Computed values

- m-HfO2, ε_biax = +2.4% in the (001) plane, all other strains zero: PBEsol mean electron effective mass 1.40 m_e
- trigonal In3GaSe3S in P3m1, ε_biax = +1.5% in the (0001) plane, all other strains zero: SevenNet-l3i5+D3(BJ) (machine-learned potential) energy relative to the unstrained cell 3.846 meV/atom, mean in-plane stress, positive in tension 1.417 GPa
- monoclinic Sn3GeSi2N8 in Pm, +0.75% equibiaxial strain in (010): PBEsol lattice constant a 8.309 Å, lattice constant b 3.168 Å, lattice constant c 8.366 Å, density 5.133 g/cm³, mean distance to the nearest neighbour 1.846 Å, shortest distance from N to its first shell of neighbours 1.740 Å
- trigonal MgNi2O3 in P-3m1, ε_biax = -3% in the (0001) plane, all other strains zero: rigid-ion Morse (force field) (remark: without LO-TO splitting) highest zone-center phonon frequency 771 cm-1
- orthorhombic MgZnO2 in Pmc2_1, +2% uniaxial strain parallel to [100]: PBEsol lowest optical phonon at the zone centre (negative if imaginary) 99.49 cm⁻¹
- rock salt SnTe: PBE volume 33.4 Å³/atom; vs expt.: volume = 31.45 Å³/atom (diffraction)
- 2H-WSe2 in P63/mmc, +3% biaxial strain in the (0001) plane, other dimensions held: PBE+D3(BJ) energy relative to the unstrained cell 24.58 meV/atom, mean in-plane stress, positive in tension 6.299 GPa
- monoclinic CuCo2BiO4 in C2/m, under 20 GPa pressure: r2SCAN volume 10.3 Å³/atom